First-principles data

Sn2Si2CGe3 (#38) (-4.5% uniaxial strain along [001], other dimensions held) was studied in DFT-r2SCAN (remark: without LO-TO splitting), where its highest-frequency Γ mode without LO–TO splitting equals 553 cm^-1.
AgNi2In (#194) was studied in HSE12, where its calculated E_gap equals 0.00 eV.
InAlPSb (#25) (-3% biaxial strain in the (001) plane) was studied in DFT-r2SCAN, where its lattice parameter a equals 4.085 Å, its lattice constant b equals 4.157 Å, its c-axis length equals 6.220 Å, its mass per unit volume equals 4.630 g/cm³, its average nearest-neighbor distance equals 2.501 Å and its d_min(P–first shell) equals 2.411 Å.
TaTiZnGa (#119) was studied in HSE03+SOC, where its DOS near EF (about ±0.2 eV) equals 0.502 states/eV per atom and its mean magnitude of the group velocity on the Fermi surface equals 4.825 10⁵ m/s.
Within DFT-PBEsol, WMoCoAl (#216) is found to have an elastic stiffness c44 of 96.34 GPa, a Poisson's ratio (Hill) of 0.322, a longitudinal sound velocity vl (polycrystalline) of 5.768 km s⁻¹, a vt (polycrystal) of 2.958 km s⁻¹ and an elastic Debye temperature θD of 411.7 K.
Within DFT-PBEsol, CaCo2Si2 (#139) (+2.4% biaxial strain in the (001) plane) is found to have a cell volume per atom of 14.9 A^3/atom.
CdAgPO4 (#82) was studied in DFT-r2SCAN, where its formation energy from the elements equals -1.69 eV atom⁻¹.
TaRuCoPt (#10) was studied in HSEsol, where its calculated E_gap equals 0.00 eV.
Within PET-MAD-S 1.6 (machine-learned potential), Ti3SiN2 (#194) is found to have a polycrystalline shear modulus in the Voigt-Reuss-Hill approximation of 122.3 GPa, a modulus of elasticity (Hill average) of 302.7 GPa, an elastic stiffness c11 of 316.8 GPa, an elastic stiffness c12 of 91.90 GPa, an elastic stiffness c13 of 145.9 GPa and an elastic stiffness c33 of 338.3 GPa.
AgPt2Cu (#47) was studied in SevenNet-0 (machine-learned potential), where its lowest zone-center optical phonon frequency (negative if imaginary) equals 57.87 cm^-1.
Within DFT (LDA), CsRbCaI4 (#107) is found to have an electron effective mass m* of 0.53 m_0.
CdGaSn2 (#123) was studied in PET-MAD-S 1.6 (machine-learned potential) (remark: without LO-TO splitting), where its highest-frequency Γ mode without LO–TO splitting equals 120 cm^-1.
When SrTa2O6 (orthorhombic, Pnma) is measured, the band gap is 4.4 eV. SrTa2O6 (#12) was studied in DFT-HSE06, where its calculated E_gap equals 5.81 eV.
Pd5Ge (#155) (on the lattice of Pd5Sn) was studied in DFT-HSE06, where its lowest zone-center optical phonon frequency (negative if imaginary) equals -37.99 cm^-1.
RbNaCdTe2 (I-4m2) was studied in PET-MAD-S 1.6+D3(BJ) (machine-learned potential), where its elastic stiffness c44 equals 5.96 GPa, its Poisson's ratio (Hill) equals 0.289, its longitudinal sound velocity vl (polycrystalline) equals 2.644 km s⁻¹, its vt (polycrystal) equals 1.440 km s⁻¹ and its elastic Debye temperature θD equals 148.4 K.
ScPbO2Cl (#107) was studied in MVS, where its electron effective mass m* equals 1.79 m_0.
In2AlNP2 (#156) was studied in BLYP (remark: doubtful: it includes the strain energy of another functional's geometry), where its formation energy from the elements equals -0.30 eV atom⁻¹.
Experimentally, unstrained CdGa2O4 (Fd-3m) has a band gap of 3.5 eV (powder, diffuse reflectance). Within r2SCAN0, CdGa2O4 (#111) (-1.2% biaxial strain in the (001) plane) is found to have a calculated E_gap of 4.18 eV.
In the lab, unstrained InSe (P-6m2) shows a highest zone-centre phonon of 226 cm⁻¹ (Raman scattering). Within rVV10, epsilon-InSe (#187) (+1.6% uniaxial strain along [0001]) (remark: doubtful: differences from other cells or methods may come from unequal k-meshes, smearings or other settings; without LO-TO splitting) is found to have a highest-frequency Γ mode without LO–TO splitting of 211 cm^-1.
Within MEAM (force field), 27R-SiC (-1.5% uniaxial strain along [1-100]) is found to have a lowest zone-center optical phonon frequency (negative if imaginary) of 84.21 cm^-1.
Within DFT-r2SCAN, CsSnGaF6 (P1) (-3.6% uniaxial strain along [001], other dimensions held) (remark: doubtful) is found to have a calculated E_gap of 4.88 eV.
Experiment gives LiI (Fm-3m) a volume of 27.00 Å³/atom (diffraction). LiI (#186) was studied in PET-OMat-S (machine-learned potential), where its cell volume per atom equals 33.4 A^3/atom.
MgHfAg4 (#65) was studied in DFT-PBEsol, where its incompressibility equals 114 GPa.
Rb2AsOF5 (#107) (-0.5% biaxial strain in the (110) plane) was studied in DFT-PBEsol, where its ΔE vs. the undeformed cell equals 0.076 meV/atom and its half-trace of the in-plane stress tensor (compression negative) equals -0.140 GPa.
In experiments on SrGeP2O8 (C2/c), the volume is 12.17 Å³/atom (293 K, diffraction). beta-SrGeP2O8 was studied in DFT-PBEsol, where its cell volume per atom equals 12.2 A^3/atom.
Within SCAN+rVV10, GaAl6P2As5 (#160) is found to have an electron effective mass m* of 0.33 m_0.
Within revTPSS, LuOsSi3 (#107) is found to have a DOS near EF (about ±0.2 eV) of 0.369 states/eV per atom.
MgHfGa6 (#123) was studied in optB86b-vdW, where its DOS near EF (about ±0.2 eV) equals 0.355 states/eV per atom.
AlGeTe3 (#162) was studied in rVV10 (remark: without LO-TO splitting), where its highest-frequency Γ mode without LO–TO splitting equals 266 cm^-1.
Within DFT (LDA), Sn7C (Pm) is found to have a cell volume per atom of 27.7 A^3/atom.
Experimentally, TaGaCo2 (Fm-3m) has a volume of 12.99 Å³/atom (diffraction). TaGaCo2 (#139) was studied in MACE-MPA-0 (machine-learned potential), where its cell volume per atom equals 13.0 A^3/atom.
InGeS3 (C2/m) was studied in MACE-MPA-0+D3(BJ) (machine-learned potential), where its formation energy from the elements equals -0.47 eV atom⁻¹.